- Y2Pd (I4/mcm): r2SCAN volume 25.6 A^3/atom
- Cr5O12 (P2_13): r2SCAN+U shear modulus G 42 GPa, Young's modulus 106 GPa
- W3MoGe (P4/nmm): r2SCAN enthalpy of formation -0.03 eV/atom
- Mg2PI (Pna21), (001) surface: r2SCAN (remark: perhaps lowered by a distortion) surface energy γ 0.41 J m-2
- pyrochlore Sn2Nb2O7: r2SCAN+rVV10 shear modulus G 87 GPa, Young's modulus 219 GPa
- Ba2Zr6N9 (P-31m): PBEsol volume 14.7 A^3/atom
- ZnVF7 (Imma): HSE06 computed direct gap E_g^dir 3.44 eV
- Ni2Sn5 (I4/m): r2SCAN enthalpy of formation -0.07 eV/atom
- Sc2MoO6 (P321): DD-r2SCANH with spin-orbit coupling computed E_gap 4.13 eV
- Zn2TeS (I-42d): an optimally tuned hybrid (PBE-based, with a spin-orbit correction) offset of the lowest direct gap above the band gap, calculated with the optimally tuned hybrid 0.00 eV
- Nb7Pd4Pt12Au4 (Cm), (001) surface: RPBE (remark: on the Pd2Au side of (001), O next to Pd, H to Au and Pd) activation barrier E_a for dissociating gaseous H2O on the surface, calculated with the RPBE functional 1.49 eV, RPBE energy of the H2O dissociation transition state relative to the gas-phase molecule and clean surface 1.49 eV
- K6MnSe4 (P6_3mc): r2SCAN+rVV10 volume 32.1 A^3/atom [experimental value: volume 32.69 Å³/atom (diffraction)]
- YHfRe3Os (P63mc), (11-22) surface: r2SCAN surface energy γ 2.71 J m-2
- BaSrTeS (R3m), (11-20) surface: RPBE (remark: relaxed again to a volume 11% larger than its try's) RPBE adsorption energy of H 1.32 eV
- Cs5As3O10 (P41212): r2SCAN r2SCAN electronic dielectric constant 2.80
- OsIr (R-3m): r2SCAN volume 14.1 A^3/atom
- NaLiSr4Co16Al12Si4 (P4mm): r2SCAN largest atomic magnetic moment 0.68 μ_B, J_s 0.00 T, magnitude of the spin polarisation P at the Fermi energy 1 %
- RhTaO4 (Pca2_1): HSEsol computed direct gap E_g^dir 3.02 eV, computed band gap with SOC 2.93 eV, mass density 8.95 g cm⁻³, energy relative to competing phases 28 meV atom⁻¹
- Cs3Ga6Ge7As4 (111) surface (F-43m): r2SCAN+rVV10 surface energy γ 0.47 J m-2
- nickeline (NiAs) (P6_3/mmc), (10-10) face, spin polarization neglected: r2SCAN work function 4.93 eV
- PtAu2 (Cmcm): r2SCAN+rVV10 mass density 19.62 g cm⁻³, energy relative to competing phases 83 meV atom⁻¹, cohesive energy 4.50 eV/atom, density of states at the Fermi energy 0.41 per eV per atom
- Co2NiPt3 (C2/m): r2SCAN K_0 215 GPa
- La3SmInBiAs3 (P4/nmm): r2SCAN enthalpy of formation -1.47 eV/atom
- TlAgCd2As2S6 (I-42m): r2SCAN+rVV10 magnetic moment 0.00 μB per atom